Within PET-OMat-S (machine-learned potential), rhombohedral MgHg2ZnS4 (space group R3m, #160) is found to have a bulk modulus of 55 GPa.
triclinic ZnCdAs8 (space group P-1, #2) was studied in r2SCAN, where its theoretical electronic band gap equals 0.00 eV.
Mn2Co3Si (space group P-3m1) was studied in MACE-MPA-0 (machine-learned potential), where its lowest Γ-point phonon frequency excluding acoustic modes (imaginary reported as negative) equals 141.7 cm^-1.
Within r2SCAN, cubic Rb2AgBiBr6 (space group Fm-3m, #225) (ε_[111] = +1%, uniaxial) is found to have a volume of 36.0 Å3/atom.
Within GLLB-SC, orthorhombic Tl2PdF3Br (space group Amm2, #38) ([001]–[100] shear strain: +2.25%) is found to have a theoretical electronic band gap of 2.51 eV.
Within rVV10, cubic CSe2 (space group Pa-3, #205) is found to have an electron band mass of 1.66 m₀.
Within r2SCAN+D3(BJ), monoclinic HfTiS3Se (space group Cm, #8) is found to have a mean distance between the titanium site and the 6 closest atoms of 2.468 Å.
Within SOGGA11-X, monoclinic MgBePbGeAs4 (space group C2, #5) (remark: doubtful) is found to have a theoretical electronic band gap of 2.28 eV.
Within r2SCAN, vacancy-ordered double perovskite Rb2PtCl6 (space group Fm-3m) (+1% biaxial strain in the (001) plane) is found to have a theoretical smallest valence-to-conduction band gap at the same k-point of 2.143 eV.
triclinic SnC2N2Te2 (space group P-1, #2) was studied in HLE16, where its hole eff. mass (directional harmonic avg.) equals 0.827 m₀.
monoclinic MoCrSb4 (space group Cm, #8) (+2.4% biaxial (001) strain at constant perpendicular cell length) was studied in HISS, where its magnetic moment per atom equals 0.00 μB per atom.
Within r2SCAN, trigonal In5AlAs4Sb2 (space group P3m1, #156) is found to have an E_form of -0.33 eV per atom.
cubic Co3BSn (space group Pm-3m, #221) ([001]–[110] shear strain: +2.25%) was studied in PBEsol, where its electronic density of states near the Fermi level (within about 0.2 eV) equals 0.673 states/eV per atom, its strain energy per atom equals 1.244 meV atom⁻¹ and its shear stress equals 1.589 GPa.
Within LDA, monoclinic C4Cl6 (space group C2/m, #12) (remark: doubtful: it relaxed to a cell whose proportions differ from the given one's by over 8%) is found to have a theoretical smallest valence-to-conduction band gap at the same k-point of 3.566 eV.
Within r2SCAN, hexagonal FeS (space group P-6m2, #187) (under 12 GPa pressure) (remark: not the ground state; doubtful) is found to have a volume of 13.3 Å3/atom. Measurements on FeS (P-62c) at ambient pressure find a volume of 15.11 Å³/atom (diffraction).
Within r2SCAN, monoclinic LuZrFeGe2 (space group C2/m, #12) is found to have a theoretical electronic band gap of 0.00 eV.
Within TASK, orthorhombic Al2InAs3 (space group Cmc21, #36) (+1.5% strain along [001], no Poisson relaxation) is found to have a theoretical electronic band gap of 2.31 eV.
Within r2SCAN, Sc2HfTiRu2Co2 (space group P4mm) (+1.12% shear strain between [001] and [110]) is found to have a mean nearest-neighbour distance of 2.683 Å, a minimum first-shell distance around Ti of 2.624 Å and a largest Ti–ligand distance in the first coordination shell of 2.662 Å.
Within MS-B86bl, trigonal In5AlN3P3 (space group P3m1, #156) is found to have an electronic density of states near the Fermi level (within about 0.4 eV) of 0.057 states/eV per atom.
rhombohedral InAlO3 (space group R3c, #161) was studied in PBEsol, where its theoretical smallest valence-to-conduction band gap at the same k-point equals 2.427 eV.
Within PBEsol+SOC, tetragonal UBiTe (space group P4/nmm, #129) (+1% biaxial strain parallel to (001)) is found to have an electronic density of states near the Fermi level (within about 0.2 eV) of 1.814 states/eV per atom, a largest on-site spin moment of 2.093 μB and a largest absolute orbital contribution to an atom's magnetic moment of 3.262 μB.
Within r2SCAN, GeSi4C5 (space group Cm) is found to have a hole eff. mass (directional harmonic avg.) of 0.456 m₀.
MgV5O12 (space group C2) was studied in r2SCAN+rVV10 (remark: doubtful: the result may owe much to the strain of another method's geometry), where its theoretical electronic band gap equals 0.38 eV.
Within DD-r2SCANH, rhombohedral HfTiNi2Si2 (space group R3m, #160) (-1.5% biaxial strain parallel to (0001)) is found to have a theoretical smallest valence-to-conduction band gap at the same k-point of 1.444 eV.